## c-BN, at 4.5 GPa
DFT (PBE) results
atomic volume: 5.9 Å3/atom
observed: BN (F-43m) at ambient pressure: volume = 5.91 Å³/atom (diffraction)

## Bi₃SbSe₂Te₄, atomically thin sheet, +1.5% biaxial strain in its plane
DFT (PBEsol) results
remark: doubtful
ionization potential: 5.77 eV